First-principles data

BiIn$_{3}$Se$_{3}$Te$_{3}$, freestanding sheet / r2SCAN (remark: doubtful) / electron affinity 5.37 eV
nitratine (nitrate of soda) in R$\bar{3}$c, +1% axial strain along [11$\bar{2}$0] at fixed cross-section / PBEsol / energy relative to the unstrained cell 0.010 meV/atom / uniaxial stress, positive in tension 0.612 GPa
thortveitite-type magnesium diarsenate in C2/m, +1.6% axial strain along [100] at fixed cross-section / CHGNet 0.3.0 (machine-learned potential) / energy relative to the unstrained cell 0.959 meV/atom / uniaxial stress, positive in tension 1.494 GPa
titanium nickelide in R$\bar{3}$m, at 9 gigapascals / PBEsol / volume 12.6 Å³ per atom [observed: TiNi (P21/m) at ambient pressure: volume = 13.69 Å³/atom (diffraction)]